Simulation summary

Formula, Symmetry, Case, Theory, Cell volume per atom [Å^3/atom], experiment
CrVAl, I4mm, -, DFT (PBEsol), 13, -
Ni2AuTe6, P-31m, -, OFR2, 23, -
AgCu4CoSn2, Pmm2, +2% biaxial strain in the (010) plane, DFT (PBEsol), 15, -
PdSe2, Pnnm, -, HSE06+D3(BJ), 20, PdSe2 (Pbca): volume 21.20 Å³/atom (diffraction)
Be3N2, P63/mmc, -1.5% biaxial strain in the (0001) plane, rSCAN, 7, unstrained Be3N2 (Ia-3): volume 6.75 Å³/atom (diffraction)
HfO2, P42/nmc, +0.8% uniaxial strain along [110], hybrid DFT (HSE06), 11, unstrained HfO2 (P21/c): volume 11.53 Å³/atom (diffraction)
SrMgSi, Pnma, -2% uniaxial strain along [100], hybrid DFT (HSE06), 25, -
MnRu4Pb3, I4/mmm, -, DFT (r2SCAN), 17, -
AuAgGa2, Cmcm, -, DFT (PBEsol), 17, -
NiPdGe2O8, Imm2, -, DFT (r2SCAN), 10, -
Sc2IrCo, I41/amd, -, PET-OMat-S (machine-learned potential), 16, -
Zr6PdSe2, P-62m, at 5 GPa, r2SCAN+SOC, 19, -
Zr3In2S6, C2/m, -1.5% biaxial strain in the (010) plane, DFT (PBEsol), 22, -
CdPbCl6, R-3, -, SevenNet-0+D3(BJ) (machine-learned potential), 26, -
Nb11Ta, Cmmm, at 3 GPa, MACE-MPA-0 (machine-learned potential), 18, -
MgAuSb, F-43m, -1% biaxial strain in the (001) plane, DFT (r2SCAN), 22, -
BaLaAlO4, I4mm, -, SCAN+rVV10, 13, -
CBr3F, Pnma, at 1.5 GPa, PET-OMAD-S+D3(BJ) (machine-learned potential), 22, -
C4Br4S3, P-1, -, PBEsol+D3(BJ), 20, -
keatite (SiO2), -, -1.5% uniaxial strain along [110], non-SCC DFTB (tight binding), 14, unstrained SiO2 (P41212): volume 13.34 Å³/atom (diffraction)
C14H4S12, P-1, +1% uniaxial strain along [010], r2SCAN+D3(BJ), 15, "unstrained C14H4S12 (P-1): volume 15.67 Å³/atom (292 K, diffraction)"
Sc3Ir2Ag3, P-62m, -, hybrid DFT (HSE06), 19, -
Sn2TaTe6, C2/m, -, rev-vdW-DF2, 31, -
Hf3Zr3PtCu, R3, -, HSE12s+SOC, 20, -
CoAgCu2, P2/m, -, optB86b-vdW, 13, -
MgZnSe2, R3m, +1.6% biaxial strain in the (10-10) plane, DFT (PBEsol), 25, -
MnFe4, C2/m, -, DFT (PBEsol), 11, -
YZn4Ga, Cmmm, -, DFT (PBEsol), 17, -
TaZn, P4/nmm, -, DFT (r2SCAN), 17, -
Y2Ni4AlSi3, P-4m2, +0.8% biaxial strain in the (001) plane, DFT (PBEsol), 15, -
C4Cl6Ge2O4Ru, P21/c, at 1 GPa, optB88-vdW, 20, C4Cl6Ge2O4Ru (P21/c) at ambient pressure: volume 22.58 Å³/atom (diffraction)
Fe5Pt6Ni, Cmmm, -, PET-OMat-S (machine-learned potential), 14, -